Simulation summary

* Zn2InAlO5 (space group P63/mmc), +1% biaxial strain in the (0001) plane: r2SCAN ε⊥ (normal to the (0001) plane) -0.825 %
* AlGa2In3N6 (space group Cm), at 4 GPa: PBE V/N 13.3 Å³ per atom
* In5AgTe8 (space group C2), at 3 GPa: PBEsol V/N 31.3 Å³ per atom
* Pt3SnS8, 2D sheet: GFN1-xTB (tight binding) calculated band-gap energy 1.57 eV
* ZnHgSiSe2S2 (space group P-4), +3% biaxial strain in the (110) plane: PBEsol hole conductivity effective mass (directional harmonic mean) 0.606 mₑ, energy difference ΔE with respect to the unstrained lattice 9.789 meV per atom, mean in-plane stress σ∥ (positive = tensile) 2.362 GPa
* mitrofanovite Pt3Te4: PBE+D3(BJ) lattice parameter a 4.005 Å, lattice parameter c 34.84 Å, ρ 11.28 g/cm3, average nearest-neighbor distance 2.649 Å, shortest Te–neighbor distance in the first coordination shell 2.616 Å, longest Te–X distance (X = first-shell neighbor) 2.693 Å; vs expt.: a = 3.988, c = 35.39 Å (diffraction)
* Zr2Si3C3Sn2 (space group P3m1), at 6 GPa: optB88-vdW electronic density of states near the Fermi level (within about 0.2 eV) 0.523 states/eV per atom
* monoclinic indium germanate: r2SCAN lattice parameter a 6.707 Å, b-axis lattice constant 8.842 Å, lattice parameter c 4.955 Å, ρ 5.636 g/cm3, average nearest-neighbor distance 1.818 Å, β angle of the conventional unit cell 102.4 deg; vs expt.: a = 6.647, b = 8.773, c = 4.918 Å (300 K, X-ray diffraction, on the paper's own axes)